DFT results

Within r2SCAN+rVV10, cubic ordered In0.25Ga0.75Sb (P-43m) is found to have a volume of 30.0 Å³/atom.

Within r2SCAN+DMFT at 600 K with a fixed double counting, paramagnetic, hexagonal ordered NiSe0.25S0.75 (P-6m2) (double counting: fixed, bands: r2scan, kelvin: 600) is found to have a paramagnetic DMFT band gap of 0.0 eV, a largest long-lived local moment of the paramagnet along a single axis from dynamical mean-field theory of 0.25 μB and a max. local √⟨m_z²⟩ (DMFT) of 1.10 μB.

Within r2SCAN+rVV10, rhombohedral molybdenum selenide MoSe (R-3m) is found to have a theoretical band-gap energy of 0.00 eV.

Within r2SCAN+U, rhombohedral cesium iron oxide Cs6Fe9O16 (R32) is found to have a bulk elastic modulus of 69 GPa.

monoclinic Ru3Se5F2 (Cm) was studied in r2SCAN+rVV10, where its net magnetization equals 0.00 μB/atom.

monoclinic cesium chromium selenide Cs2Cr3Se4 (Cm) was studied in DFT (r2SCAN), where its bulk elastic modulus equals 20 GPa.

Within DFT (r2SCAN), orthorhombic tungsten boride W4B (Cmcm) is found to have a volume of 13.9 Å³/atom.

The (101) surface of monoclinic titanium tantalum carbide Ti5TaC5 (C2/m) was studied in DFT (r2SCAN), where its work function φ equals 3.90 eV.

The (110) surface of cubic yttrium cobalt palladium antimonide Y4CoPd3Sb4 (P-43m) was studied in r2SCAN+rVV10, where its surface energy equals 1.41 J m⁻².

InAl4As5 (C2) was studied in r2SCAN+rVV10, where its volume equals 23.7 Å³/atom.

Within DFT (r2SCAN), tetragonal ZnMn2Sr2As2O2 (I4/mmm) is found to have a largest atomic magnetic moment of 3.89 μB, a magnetisation μ0M of 0.00 T and a FM stabilisation energy against the most favourable competing order of -502 meV per magnetic atom.

Within r2SCAN+U, orthorhombic MoPO4 (Cmcm) is found to have a ΔHf of -2.34 eV atom⁻¹.

Within DD-r2SCANH with spin-orbit coupling, AgAlO2 (P63/mmc) is found to have a theoretical band-gap energy of 3.37 eV. As measured, AgAlO2 (Pna21) has a band gap of 2.8 eV (powder).

tetragonal Co-Pd compound Co3Pd5 (P4/nmm) was studied in DFT (r2SCAN), where its net magnetization equals 0.96 μB/atom.

trigonal Sr3As4O12Br2 (P-3) was studied in r2SCAN+rVV10, where its shear modulus μ equals 28 GPa and its modulus of elasticity in tension equals 71 GPa.

Within DFT (r2SCAN), cubic cesium sodium aluminum fluoride Cs2NaAlF6 (Fm-3m) is found to have a ΔHf of -3.42 eV atom⁻¹.

Within r2SCAN+rVV10, trigonal gallium titanium sulfide Ga2TiS5 (P-3m1) is found to have a mass per unit volume of 3.76 g/cc, an energy relative to the most stable decomposition products of 98 meV atom⁻¹ and an E_coh per atom of 4.28 eV atom⁻¹.

Within r2SCAN+U, monoclinic calcium silver cobalt fluoride CaAgCoF6 (P21/c) (remark: the magnetic order is undecided) is found to have a net magnetization of 0.00 μB/atom.

tetragonal potassium palladium hydride K2PdH4 (I4/mmm) was studied in DFT (r2SCAN), where its mass per unit volume equals 2.42 g/cc, its energy relative to the most stable decomposition products equals -34 meV atom⁻¹ and its E_coh per atom equals 2.52 eV atom⁻¹.

tetragonal Hf-Ti-Co-Pd compound Hf3Ti2Co2Pd13 (P4/mmm) was studied in DFT (PBEsol), where its shear modulus μ equals 103 GPa and its modulus of elasticity in tension equals 265 GPa.

Zn3O2 (Pmc21) was studied in DFT (r2SCAN), where its net magnetization equals 0.00 μB/atom.

Within hybrid DFT (HSE06), monoclinic barium tin carbide Ba4SnC3 (C2/m) is found to have a theoretical band-gap energy of 0.58 eV.

NaCl-type MgSe was studied in r2SCAN+rVV10, where its mass per unit volume equals 4.23 g/cc and its E_coh per atom equals 3.73 eV atom⁻¹. Measurements on it find a density of 4.21 g/cm³ (rock salt). Measurements on MgSe (phase not stated) find a cohesive energy of 662 kJ/mol (heats of formation).

NdRu2O5 (Pbam) was studied in DFT (r2SCAN) (remark: 4f moments left out), where its largest atomic magnetic moment equals 0.94 μB, its magnetisation μ0M equals 0.36 T, its magnitude of the spin polarisation of the Fermi-level density of states equals 99 % and its FM stabilisation energy against the most favourable competing order equals 4 meV per magnetic atom.

Within DFT (r2SCAN), tetragonal strontium ruthenium oxide SrRuO5 (P4/nmm) is found to have a ΔHf of -1.38 eV atom⁻¹.

orthorhombic GeN (Pbca) was studied in DFT (r2SCAN), where its mass per unit volume equals 5.19 g/cc and its E_coh per atom equals 4.39 eV atom⁻¹.

BiFeO4 (I41md) was studied in r2SCAN+U, where its net magnetization equals 0.00 μB/atom.

Within DFT (r2SCAN), monoclinic scandium gallium oxide ScGa3O3 (C2/m) is found to have a mass per unit volume of 5.06 g/cc, an energy relative to the most stable decomposition products of 47 meV atom⁻¹, an E_coh per atom of 5.10 eV atom⁻¹ and a total density of states (TDOS) at EF of 0.08 per eV per atom.

Within DFT (r2SCAN), the (102) surface of Mn4Ir3Al4 (P4/mmm) is found to have a surface energy of 1.80 J m⁻².

Ag2BiGeO5 (Cc) was studied in r2SCAN+rVV10, where its largest atomic magnetic moment equals 0.36 μB, its magnetisation μ0M equals 0.00 T and its FM stabilisation energy against the most favourable competing order equals -25 meV per magnetic atom.

tetragonal Cr2SbO6 (P42/mnm) was studied in r2SCAN+U, where its net magnetization equals 0.56 μB/atom.

Within DFT (PBEsol), Ni4Cu (R-3m) (remark: the magnetic order is undecided) is found to have a net magnetization of 0.44 μB/atom.